Simulation summary

HISS+SOC predicts that rhombohedral Zn$_{3}$CaSe$_{4}$ in R3m has a volume of 25.4 Å³ per atom.
DFT (r2SCAN) predicts that orthorhombic B$_{3}$As$_{2}$Sb in Imm2 (+1.2% equibiaxial strain in (010)) (remark: without LO-TO splitting) has a highest zone-center phonon frequency of 672 cm⁻¹.
hybrid DFT (HSE06) gives hexagonal Zn$_{3}$Ba$_{2}$Si in P$\bar{6}$m2 a volume of 28.5 Å³ per atom.
PET-MAD-S 1.6 (machine-learned potential) predicts that trigonal In$_{2}$Ag$_{2}$MgBa in P$\bar{3}$m1 has an elastic constant C44 of 10.57 GPa, a Poisson's ratio (Hill average) of 0.338, a longitudinal speed of sound in a polycrystal of 3.283 km/s, a transverse speed of sound in a polycrystal of 1.624 km/s and an elastic Debye temperature of 182.4 K.
PET-OMAD-S (machine-learned potential) gives monoclinic In$_{2}$AlMgSr$_{2}$ in Cm a volume of 27.9 Å³ per atom.
SevenNet-l3i5 (machine-learned potential) predicts that rhombohedral RbBrF$_{2}$ in R$\bar{3}$m (-1.5% equibiaxial strain in (0001)) (remark: doubtful: it relaxed to a cell whose proportions differ from the given one's by over 8%; without LO-TO splitting) has a highest zone-center phonon frequency of 364 cm⁻¹.
PET-OMat-S (machine-learned potential) gives tetragonal Mo$_{3}$Nb$_{5}$ in P4/mmm an elastic constant C44 of 29.64 GPa, a Poisson's ratio (Hill average) of 0.393, a longitudinal speed of sound in a polycrystal of 5.347 km/s, a transverse speed of sound in a polycrystal of 2.243 km/s and an elastic Debye temperature of 292.3 K.
MS-B86bl predicts that orthorhombic Ni$_{5}$Mn in Cmmm has a density of states within about 0.2 eV of the Fermi level of 0.629 states/eV per atom, a spin polarisation near the Fermi level of -45.67 % and a largest spin moment on one atom of 3.531 μB.
DFT (LDA) predicts that tetragonal Cu$_{8}$Ni$_{2}$IrCo in I4/mmm has a net magnetic moment of 0.18 μB per atom.
DFT (PBEsol) predicts that CaInBr3 in Cmcm has a volume of 31.1 Å³ per atom.
DFT (r2SCAN) predicts that BaScSe2 in R-3m has a resistivity at 300 K of 27.1 μΩ cm.
DFT (r2SCAN) gives rhombohedral ZnHg$_{2}$Cd$_{2}$Te$_{5}$ in R3m a formation energy of -0.40 eV per atom.
hybrid DFT (HSE06) gives tetragonal InPd$_{5}$Sb in P4/mmm a volume of 17.2 Å³ per atom.
DFT (PBEsol) predicts that rhombohedral ZrCaF$_{6}$ in R$\bar{3}$ has a volume of 19.2 Å³ per atom.
DFT (PBEsol) gives rhombohedral PdZr$_{2}$N in R$\bar{3}$m a theoretical band gap of 0.00 eV.
SCAN+rVV10 gives hexagonal BN in P$\bar{6}$m2 (+0.5% axial strain in the [0001] direction) a theoretical smallest direct gap of 5.034 eV. Measurements on BN (hexagonal (h-BN), P63/mmc) find a smallest direct gap of 6.45 eV (film, doped, 300 K, photocurrent excitation spectroscopy).
LDA (VWN) gives B19 PtNb a density of states within about 0.2 eV of the Fermi level of 0.860 states/eV per atom and a mean Fermi velocity of 4.046 10⁵ m/s.
PET-OMat-S (machine-learned potential) predicts that La2InCuSi2 in P-6m2 has a bulk modulus of 71 GPa.
DFT (r2SCAN) predicts that AuPSe2 in P1 has a density of states within about 0.4 eV of the Fermi level of 0.173 states/eV per atom.
DFT (PBEsol) gives Cu2HgGeS2Te2 in Fmm2 a density of states within about 0.2 eV of the Fermi level of 0.117 states/eV per atom.
DFT (LDA) predicts that monoclinic In$_{2}$Si in C2/m (remark: doubtful: it includes the strain energy of another functional's geometry) has a formation energy of 0.19 eV per atom.
DFT (r2SCAN) gives monoclinic CuAuRb$_{2}$Se$_{2}$ in C2/m (-1% axial strain in the [100] direction) a lowest optical phonon at the zone centre (negative if imaginary) of 23.99 cm⁻¹, a mean electronic relative permittivity of 4.441 and a long-wavelength refractive index (mean over directions) of 2.107.
optB86b-vdW gives tetragonal Sn$_{2}$La$_{4}$Ca$_{2}$PN in I4/mmm a density of states within about 0.2 eV of the Fermi level of 0.603 states/eV per atom.
DFT (r2SCAN) predicts that tetragonal Pd$_{3}$Hf$_{2}$Mg in P4/mmm has a density of states within about 0.2 eV of the Fermi level of 0.678 states/eV per atom, a Drude plasma energy (mean over directions) of 5.211 eV, a Drude plasma energy (in the basal plane) of 5.697 eV, a Drude plasma energy (along c) of 4.067 eV, a resistivity times mean free path, ρλ (mean over directions) of 10.53 10⁻¹⁶ Ω m² and a resistivity times mean free path, ρλ (in the basal plane) of 8.893 10⁻¹⁶ Ω m².
DFT (r2SCAN) gives orthorhombic Sn$_{2}$Ge$_{3}$Si$_{3}$ in Amm2 a lattice constant a of 4.108 Å, a lattice constant b of 8.195 Å, a lattice constant c of 11.67 Å, a density of 4.559 g/cm³, a mean distance to the nearest neighbour of 2.482 Å and a mean distance from Sn to its 4 nearest neighbours of 2.581 Å.
r2SCAN+D3(BJ) predicts that trigonal TiZrSe$_{2}$Te$_{2}$ in P3m1 (-1% axial strain in the [11$\bar{2}$0] direction) (remark: without LO-TO splitting) has a highest zone-center phonon frequency of 285 cm⁻¹.
DFT (LDA) gives 1T-NbTe2 in P-3m1 a density of states within about 0.2 eV of the Fermi level of 0.640 states/eV per atom and a mean Fermi velocity of 4.641 10⁵ m/s.
DFT (LDA) gives monoclinic InSc$_{2}$S in C2/m a density of states within about 0.4 eV of the Fermi level of 0.526 states/eV per atom.
DFT (r2SCAN) gives Al3B3As4Sb2 in P3m1 (-0.75% biaxial strain in the (0001) plane) an energy relative to the unstrained cell of 1.292 meV/atom and a mean in-plane stress, positive in tension of -1.400 GPa.
DFT (PBEsol) predicts that trigonal AlScN$_{2}$ in P3m1 (uniaxial ε_[11$\bar{2}$0] = -2.25%, ε$_{⊥}$ = 0) has a theoretical band gap of 3.17 eV.
HISS gives orthorhombic HgMgTe$_{2}$ in Pmn2$_{1}$ a theoretical band gap of 1.58 eV.
optB88-vdW predicts that Al3BN2P2 in P-4m2 (+0.8% biaxial strain in the (001) plane) (remark: without LO-TO splitting) has a highest zone-center phonon frequency of 697 cm⁻¹.